Computed values

1. ZrSiC2 (space group P3m1), biaxially strained by +1.6% in the (0001) plane: PBEsol (remark: without LO-TO splitting) ω_max(Γ) 814 cm^-1
2. MoReS4 (space group P-6m2): r²SCAN density of states within about 0.2 eV of the Fermi energy 0.559 states/eV per atom
3. Ca2AlTaO6 (space group P4/mmm): r2SCAN+D3(BJ) (remark: doubtful) average electron effective mass 0.42 m₀
4. Rb5SeCl3 (space group P-62m): LDA E_form -1.54 eV/atom
5. GeMoS4 (space group Imma): PBE (remark: doubtful: it includes the strain energy of another functional's geometry) E_form -0.37 eV/atom
6. monoclinic NaOH (space group P21/m), +2.25% biaxial strain in the (010) plane, other dimensions held: PBEsol (remark: doubtful) directionally averaged hole effective mass (harmonic mean) 1.306 m₀
7. HfTa2NbC4 (space group Cmmm), uniaxially strained by -3% along [100]: PBE a 6.198 Å, unit-cell parameter b 9.066 Å, cell length c 3.225 Å, calculated density 12.49 g/cm3, mean distance to the closest neighbouring atom 2.232 Å, distance from hafnium to the closest atom in its first coordination shell 2.254 Å
8. LaNiGa2 (space group Cmmm), at 9 GPa: PBEsol theoretical band gap 0.00 eV
9. wurtzite cadmium sulfide: MACE-MPA-0 (machine-learned potential) Voigt–Reuss–Hill shear modulus 14.73 GPa, Young's modulus E in the Hill approximation 40.31 GPa, elastic constant C11 70.68 GPa, elastic constant C12 44.98 GPa, elastic constant C13 35.35 GPa, elastic constant C33 87.75 GPa; vs experiment: shear modulus = 15 GPa (hexagonal, 293 K, polycrystal average from single-crystal data), Young's modulus = 45 GPa, C11 = 84.31 GPa (hexagonal, single crystal, 298 K), C12 = 52.08 GPa (wurtzite, single crystal, 300 K, adiabatic), C13 = 45.67 GPa (B4 (α-ZnS type), 300 K), C33 = 94.4 GPa
10. NaSnP (space group P63mc), +1% biaxial strain in the (10-10) plane: PBE (remark: doubtful) directionally averaged hole effective mass (harmonic mean) 0.458 m₀
11. AlGaAs2 (space group Pmc2_1): GFN1-xTB (tight binding) ΔE relative to the Cm configuration -1.663 meV/atom
12. WMoTeSe3 (space group P1), +2% uniaxial strain along [001], other dimensions held: r2SCAN+rVV10 directionally averaged hole effective mass (harmonic mean) 0.968 m₀, strain energy E_s 4.653 meV/atom, σ_uniaxial (tensile > 0) 3.286 GPa